## trigonal In₂BiSe (indium bismuth selenide) [P3̄m1], (112̄1) facet
r2SCAN+rVV10 results
surface energy: 0.4 J/m2

## orthorhombic NbCoSi (niobium cobalt silicide) [Pnma], (012) facet, no spin
r²SCAN results
work function: 4.3 eV

## cubic strontium metatantalate (SrTa₂O₆) [Pm3̄], (111) facet
band alignment in G0W0 (on r2SCAN's bands) results
ionisation energy by G0W0: 7.16 eV
electron affinity by G0W0 at the most stable face: 3.21 eV

## rhombohedral LuScO₂ (lutetium scandium oxide) [R3̄m], (011̄2) facet
r²SCAN results
remark: on (01−12), next to Lu and Sc
energy of H2's fragments side by side in r2SCAN: -1.88 eV

## (112̄2)-oriented trigonal Zr₉O₂N₄ surface [P3̄c1]
PBEsol results
surface energy: 2.2 J/m2

## trigonal SrCo₂F₆ (strontium cobalt fluoride) [P3̄1m]
r2SCAN+rVV10 results
remark: the magnetic order is undecided
largest atomic moment: 2.62 μB
magnetisation: 0.55 T
lead of parallel spins over the best other order: 0.0 meV per magnetic atom

## (100)-oriented orthorhombic CdZn₄Se₄S surface [Imm2]
the study of adsorption in HSE06 (starting from r2SCAN's structures) results
adsorption energy of CO by HSE06: -0.21 eV

## (110)-oriented C11b molybdenum disilicide surface
BEEF-vdW, on RPBE's structures results
adsorption energy of H by BEEF-vdW: -0.03 eV
adsorption energy of CO by BEEF-vdW: -1.70 eV
adsorption energy of H less that of CO by BEEF-vdW: 1.67 eV

## half-Heusler lithium zinc nitride
G0W0 with spin-orbit coupling results
calculated band gap: 2.0 eV
measured: band gap = 1.91 eV (at an unstated temperature)

## Nb₂CS MAX phase [P6₃/mmc]
r2SCAN+rVV10 results
energy of formation: -1.0 eV/atom

## InGaO2 [R32]
HSE06 results
calculated least direct gap: 1.39 eV

## (001)-oriented tetragonal lanthanum oxychloride surface
r²SCAN results
surface energy: 0.2 J/m2

## tetragonal Ag₃CuS₂ (silver copper sulfide) [I4₁/a]
HSE06 results
calculated least direct gap: 1.95 eV
calculated band gap with spin-orbit coupling: 1.93 eV
measured: Ag3CuS2 (I41/amd): optical gap = 1.05 eV (at room temperature, by diffuse reflectance, on a powder); Ag3CuS2 (room-temperature tetragonal, I41/amd): band gap = 1.05 eV (powder, 300 K, diffuse reflectance)

## tetragonal Zr₃Te (zirconium telluride) [I4̄]
r²SCAN results
energy of formation: -0.6 eV/atom

## tetragonal CaTiO3 [I4/mcm], (112) surface
r²SCAN results
remark: from the mean of two faces 0.3 eV apart; about 0.5 eV less on a face of like energy; the crystal distorts in a learned potential
semilocal electron affinity: 3.94 eV
semilocal ionisation energy: 6.68 eV

## orthorhombic ordered RbTe₀.₅S₀.₅ [Pnma]
r2SCAN+rVV10 results
energy of formation: -1.1 eV/atom